We ran MS2 on ordered Ta0.25Nb0.75Bi (space group Pmm2, No. 25) (pressure: 6 GPa) and found that its V/N is 21.4 Å^3/atom.
When FeCo3 (space group Pmm2) (+1% biaxial strain in the (001) plane, other dimensions held) is calculated with PBEsol, the density of states within about 0.2 eV of the Fermi energy is 1.135 states/eV per atom, the mean Fermi velocity ⟨vF⟩ is 2.189 10⁵ m/s, the spin polarization near EF is -55.76 %, the maximum spin magnetic moment on a single atom is 2.396 μ_B, the strain-induced change in total energy is 2.535 meV per atom and the average in-plane stress (σxx + σyy)/2 (tensile > 0) is 4.555 GPa.
When zinc-blende GaAs (space group F-43m, No. 216) (pressure: 3 GPa) is calculated with LDA, the hole conductivity effective mass (directional harmonic mean) is 0.065 m0. When GaAs (F-43m) at ambient pressure is measured, the hole mass is 0.45 m_e (valence band mass).
We ran PBEsol on Bi2Sn2Ni3 (space group C2/m, No. 12) (under biaxial strain of -3% in the (010) plane, other dimensions fixed) and found that its avg. NN distance rNN is 2.582 Å, its minimum first-shell distance around Bi is 2.529 Å and its maximum distance from Bi to its first-shell neighbors is 2.724 Å.
We ran GW (G₀W₀@PBE) on zinc-blende GaP (space group F-43m) (-1% biaxial strain in the (001) plane) and found that its calculated smallest direct gap is 2.398 eV. In the lab, unstrained GaP (zincblende, F-43m) shows a smallest direct gap of 2.78 eV (300 K).
When Fe5Co6Pt2Cu (space group P4mm) is calculated with PET-OMat-S (machine-learned potential), the formation enthalpy is -0.04 eV/atom.
When a 2D sheet of ordered ZrS0.25Se1.75 (in-plane εxx = εyy = +3%) is calculated with HSE06@PBE, the valence band maximum below the vacuum level is 6.38 eV.
When Ga2AlP2N (space group P3m1) (-1% biaxial strain in the (11-20) plane) is calculated with PBE+D3(BJ), the calculated VBM–CBM gap is 0.00 eV.
We ran PET-OMAD-S (machine-learned potential) on W2MoSi6 (space group C222) (+1.2% biaxial strain in the (100) plane) and found that its strain-induced change in total energy is 5.573 meV per atom and its average in-plane stress (σxx + σyy)/2 (tensile > 0) is 5.330 GPa.
We ran SevenNet-0 (machine-learned potential) on Nb2MgO6 (space group P42/mnm, No. 136) and found that its V/N is 11.9 Å^3/atom. In experiments on Nb2MgO6 (Pbcn), the volume is 11.31 Å³/atom (diffraction).
When Ni2FeMn (space group Pmmm, No. 47) (under biaxial strain of -3.6% in the (001) plane, other dimensions fixed) is calculated with SevenNet-l3i5 (machine-learned potential), the strain-induced change in total energy is 39.57 meV per atom and the average in-plane stress (σxx + σyy)/2 (tensile > 0) is -17.42 GPa.
We ran GW (G₀W₀@PBE) on TiSiO4 (space group F-43m, No. 216) (pressure: 2 GPa) and found that its calculated smallest direct gap is 7.197 eV.
When MgZn2SSe2 (space group P3m1) is calculated with LDA, the calculated smallest direct gap is 1.738 eV.
When AgNaFBr (space group R3m, No. 160) is calculated with PBEsol (remark: doubtful), the ε∞ (isotropic average) is 3.759 and the orientationally averaged refractive index in the long-wavelength limit is 1.939.
We ran PET-MAD-S 1.6 (machine-learned potential) on ordered PtGe0.25Si0.75 (space group Pm, No. 6) and found that its formation enthalpy is -0.63 eV/atom.
We ran GLLB-SC on CaFCl (space group F-43m, No. 216) (at the lattice parameters of PbFCl) and found that its calculated smallest direct gap is 10.60 eV.
When Mn3NiN (space group P4/mmm) is calculated with r2SCAN, the net magnetic moment μ is 1.94 μB/atom.
When W5GeSi2 (space group Ima2) is calculated with PET-MAD-S 1.6 (machine-learned potential), the lowest optical-branch frequency at the BZ center (negative for an imaginary mode) is 96.14 1/cm.
We ran HSE06@PBE on CaSnO3 (space group R3m) (at 4 GPa) and found that its calculated smallest direct gap is 4.974 eV.
We ran PBE on cubic BAs (space group F-43m, No. 216) (-0.8% biaxial strain parallel to (001)) (remark: without LO-TO splitting) and found that its highest phonon wavenumber at q = 0 (without LO–TO splitting) is 688 1/cm. Experiment gives unstrained BAs (zinc blende, F-43m) a highest zone-centre phonon of 697.7 cm⁻¹ (single crystal, Raman spectroscopy).
We ran PBE+D3(BJ) on VSSe (space group P-6m2) (-1% biaxial strain in the (0001) plane) and found that its V/N is 17.5 Å^3/atom.
When cubic ZrSrO3 (pressure: 4.5 GPa) is calculated with LDA, the V/N is 13.5 Å^3/atom. As measured, ZrSrO3 (Pnma) at ambient pressure has a volume of 13.79 Å³/atom (diffraction).
When Ni2Zn2SbAs (space group P4mm) (-0.5% uniaxial strain along [001]) is calculated with PBEsol, the V/N is 14.6 Å^3/atom.
We ran LDA on AlRuCo (space group F-43m, No. 216) and found that its V/N is 14.7 Å^3/atom.
We ran PBE+U on RbVI2O8 (space group P-1) and found that its formation enthalpy is -1.48 eV/atom.
We ran PET-OMat-S (machine-learned potential) on ordered Ga0.5Al0.5As0.5Sb0.5 (space group Pmm2, No. 25) and found that its V/N is 26.8 Å^3/atom.
We ran SevenNet-l3i5 (machine-learned potential) on SiGe (space group R-3m) (+2% biaxial strain in the (0001) plane) and found that its strain-induced change in total energy is 8.616 meV per atom and its average in-plane stress (σxx + σyy)/2 (tensile > 0) is 3.059 GPa.
We ran r2SCAN on B3AlN2Sb2 (space group P3m1, No. 156) and found that its V/N is 13.4 Å^3/atom.
We ran PBE on CsCl-type AgLi and found that its ρ_calc is 5.993 g/cm^3, its avg. NN distance rNN is 2.744 Å, its cell length a is 3.169 Å and its avg. NN distance at the Ag site (8 neighbors) is 2.744 Å. In the lab, AgLi (Pm-3m) shows a density of 5.99 g/cm³ (CsCl type) and a = 3.174 Å (cubic).
We ran PET-OMAD-S (machine-learned potential) on Sc2YBN4 (space group I-4m2, No. 119) and found that its formation enthalpy is -0.97 eV/atom.
When ordered Mg0.5Zn0.5S0.75Se0.25 (space group P3m1, No. 156) is calculated with PBEsol, the V/N is 21.7 Å^3/atom.
We ran HSE03 on MgZnBi4O12 (space group Pm) (-0.8% biaxial strain in the (001) plane) and found that its calculated smallest direct gap is 0.768 eV.